Computed values

Task: estimate the DFT (PBEsol) result for Pd6Se (#166) (-2% uniaxial strain along [1-100]) (remark: doubtful: the average over energy may be far from the value at the Fermi level itself, and can even change the other way).
Answer: average DOS within approximately ±0.2 eV of the Fermi level 0.813 states/eV per atom

Q: What does DFT (r2SCAN) give for Be2Hg2MgTe5 (#160) (at 4 GPa)?
A: The electron effective mass m* is 0.14 mₑ.

Task: estimate the DFT (r2SCAN) result for moganite (O2Si) (+1.6% biaxial strain in the (010) plane, other dimensions held).
Answer: average nearest-neighbor distance ⟨d_NN⟩ 1.613 angstrom, minimum first-shell distance around O 1.612 angstrom and longest O bond length in the first coordination shell 1.623 angstrom

Q: What does DFT (LDA) give for O2SSeTe2 (#6) (-1% biaxial strain in the (001) plane)?
A: The electron effective mass m* is 0.27 mₑ.

Q: What does BEEF-vdW give for AlLiNiSc (#216)?
A: The K_0 is 88 GPa.

Q: What does DFT (PBEsol) give for Ba2GeTe3 (#164) (on the lattice of Ba2SnTe3)?
A: The elastic tensor component C33 is 49.46 GPa, the elastic tensor component C44 is 26.50 GPa, the VRH Poisson's ratio is 0.240, the aggregate compressional wave velocity V_P is 3.197 km s⁻¹, the v_t (polycrystal) is 1.870 km s⁻¹ and the elastic-constant Debye temperature T_D is 183.0 K.

Q: What does DFT (PBEsol) give for VRuCo2 (P4/mmm)?
A: The mean atomic volume is 11.4 Å^3/atom.

Task: estimate the DFT (r2SCAN) result for MnNa2Se4Si (#81).
Answer: directionally averaged hole effective mass (harmonic mean) 1.717 mₑ and maximum spin magnetic moment on a single atom 4.364 Bohr magnetons

Q: What does hybrid DFT (HSE06) give for SSeSn3Te (#44) (remark: doubtful: it includes the strain energy of another functional's geometry)?
A: The E_form is -0.30 eV per atom.

Task: estimate the DFT (LDA) result for AuPdTi (#107) (-3% uniaxial strain along [110]).
Answer: average DOS within approximately ±0.2 eV of the Fermi level 0.539 states/eV per atom, mean magnitude of the group velocity on the Fermi surface 3.596 10⁵ m/s, E_strain 12.61 meV atom⁻¹ and uniaxial stress (tension positive) -8.848 GPa

Q: What does hybrid DFT (HSE06) give for LaSmRh4Si4 (Cmmm)?
A: The theoretical bandgap is 0.00 eV.

In experiments on C32H22CuN8O4S4 (P1), the volume is 11.68 Å³/atom (293 K, diffraction).
Q: What does rVV10 give for C32H22CuN8O4S4 (#1)?
A: The mean atomic volume is 11.1 Å^3/atom.

Q: What does N12-SX give for BaPd2S4 (#11)?
A: The theoretical bandgap is 2.02 eV.

Q: What does r²SCAN+SOC give for CaS3Sn2 (#164)?
A: The E_form is -1.06 eV per atom.

Task: estimate the PET-OMAD-S (machine-learned potential) result for Ru3W (#44) (-3% uniaxial strain along [001]).
Answer: E_strain 15.04 meV atom⁻¹ and uniaxial stress (tension positive) -12.01 GPa

Q: What does DFT (r2SCAN) give for Mo2V7 (#12) (+0.75% biaxial strain in the (100) plane)?
A: The longest Mo bond length in the first coordination shell is 2.638 angstrom and the strain along the (100) plane normal is -0.695 %.

Q: What does optB88-vdW give for Li2Rb2S4Zr (#5) (remark: doubtful: it includes the strain energy of another functional's geometry)?
A: The E_form is -1.58 eV per atom.

Task: estimate the PET-MAD-S 1.6 (machine-learned potential) result for Mg2Au2Ga (P4/mbm).
Answer: E_form -0.44 eV per atom

Q: What does HSE12s give for CoGaNiTa (#216) (on the lattice of TaCoNiAl)?
A: The average DOS within approximately ±0.2 eV of the Fermi level is 0.329 states/eV per atom, the DOS spin polarization near E_F is -11.05 % and the maximum spin magnetic moment on a single atom is 1.901 Bohr magnetons.

Task: estimate the DFT (LDA) result for C2H5SbO2 (#1) (at 4 GPa).
Answer: theoretical bandgap 2.68 eV

Task: estimate the DFT (r2SCAN) result for CuPdPtV (#216).
Answer: E_form -0.25 eV per atom

Task: estimate the MEAM (force field) result for CoPt7 (#225).
Answer: Hill-averaged shear modulus G_H 69.89 GPa, modulus of elasticity (Hill average) 192.9 GPa, elastic tensor component C11 333.6 GPa, elastic tensor component C12 236.5 GPa, elastic tensor component C44 89.23 GPa and VRH Poisson's ratio 0.380

Task: estimate the DFT (r2SCAN) result for BaO8V5 (#83) (on the lattice of BaNb5O8).
Answer: average DOS within approximately ±0.4 eV of the Fermi level 0.313 states/eV per atom

Task: estimate the DFT (LDA) result for CrGe4TaTi4 (#156) (remark: doubtful: it includes the strain energy of another functional's geometry).
Answer: E_form 0.11 eV per atom